{"compound": "YZr4N4", "space_group": "I4/m", "system": "(100) surface, ending in ZrN over ZrN and ZrN", "method": "r2SCAN meta-GGA", "work function [eV]": 2.77}
{"compound": "monoclinic SrIrO3 (010) surface", "system": "top layer a half layer of SrIrO, then 2 O", "method": "r2SCAN meta-GGA", "work function [eV]": 3.87, "experimental value": "SrIrO3 (orthorhombic perovskite, Pnma): work function = 5.3 eV (film, XPS secondary electron cut-off)"}
{"compound": "Ba2Rh2In3 (001) surface", "space_group": "No. 12", "system": "top layer a half layer of In, then Rh", "method": "r2SCAN meta-GGA", "work function [eV]": 3.32}
{"compound": "CaPd2Al3", "space_group": "P6/mmm", "system": "(11-20) surface, ending in half a plane of Al over Al", "method": "r2SCAN meta-GGA", "work function [eV]": 4.46}
{"compound": "Cu4Ti7S16 (10-11) surface", "space_group": "No. 160", "system": "top layer 2 S (out of 3 S), then S", "method": "r2SCAN meta-GGA", "work function [eV]": 5.35}
{"compound": "HoCo2Si2 (101) surface", "space_group": "No. 139", "system": "top layer Ho, then Co", "method": "r2SCAN meta-GGA", "work function [eV]": 2.67}
{"compound": "1T'-TaTe2", "space_group": "C2/m", "system": "(40-1) surface, ending in Te over Te, TaTe and Ta", "method": "r²SCAN+rVV10", "work function [eV]": 5.04}
{"compound": "Nb6MnRh (110) surface", "space_group": "No. 200", "system": "top layer 2 Nb, then 2 Nb and MnRh", "method": "r2SCAN meta-GGA", "work function [eV]": 4.02}
{"compound": "Mg2VRh5B2", "space_group": "P4/mbm", "system": "(110) surface, ending in 2 Rh over Mg2Rh2B2", "method": "r2SCAN meta-GGA", "work function [eV]": 4.01}
{"compound": "Co2Al9 (010) surface", "space_group": "No. 14", "system": "top layer Al, then Al", "method": "r2SCAN meta-GGA", "work function [eV]": 4.34}
{"compound": "MgIr4ZnGa2 (101) surface", "space_group": "No. 123", "system": "top layer a half layer of Ir, then MgZn", "method": "r2SCAN meta-GGA", "work function [eV]": 4.53}
{"compound": "Ti6Pt7Al16 (100) surface", "space_group": "No. 225", "system": "top layer a half layer of Pt, then Ti", "method": "r2SCAN meta-GGA", "work function [eV]": 4.63}
{"compound": "Zr3Ta3N (110) surface", "space_group": "No. 227", "system": "top layer 2 Zr, then TaN", "method": "r2SCAN meta-GGA", "work function [eV]": 3.54}
{"compound": "Ag2Zn (101) surface", "space_group": "No. 139", "system": "top layer Ag, then Zn", "method": "r2SCAN meta-GGA", "work function [eV]": 4.19}
{"compound": "Y2CuGe6 (100) surface", "space_group": "No. 38", "system": "top layer Y2Ge2, then CuGe4", "method": "r2SCAN meta-GGA", "work function [eV]": 3.72}
{"compound": "ZrAuZn4 (0001) surface", "space_group": "No. 191", "system": "top layer 2 Zn, then Zr", "method": "r2SCAN meta-GGA", "work function [eV]": 4.64}
{"compound": "ScCo6Ge4", "space_group": "P-6m2", "system": "(10-10) surface, ending in 2 Co over Ge", "method": "r2SCAN meta-GGA", "work function [eV]": 4.08}
{"compound": "NiCu (10-11) surface", "space_group": "No. 194", "system": "top layer a half layer of Cu, then Ni", "method": "r2SCAN meta-GGA", "work function [eV]": 4.76}
{"compound": "BiZr2O2 (101) surface", "space_group": "No. 139", "system": "top layer a half layer of Bi, then O", "method": "r2SCAN meta-GGA", "work function [eV]": 3.94}
{"compound": "V6MnGa (100) surface", "space_group": "No. 200", "system": "top layer V2Ga, then V", "method": "r2SCAN meta-GGA", "work function [eV]": 4.48}
{"compound": "LaRu2P2 (103) surface", "space_group": "No. 139", "system": "top layer Ru, then P", "method": "r2SCAN meta-GGA", "work function [eV]": 3.90}
{"compound": "ordered Ta0.2Nb0.8 (100) surface", "space_group": "No. 87", "system": "top layer Nb, then Nb and Ta", "method": "r2SCAN meta-GGA", "work function [eV]": 3.96}
{"compound": "LaRh2SnGe (001) surface", "space_group": "No. 129", "system": "top layer La, then Ge", "method": "r2SCAN meta-GGA", "work function [eV]": 2.09}
{"compound": "Y5Zn4Al (001) surface", "space_group": "No. 123", "system": "top layer Y, then Zn, Y and Al", "method": "r2SCAN meta-GGA", "work function [eV]": 3.09}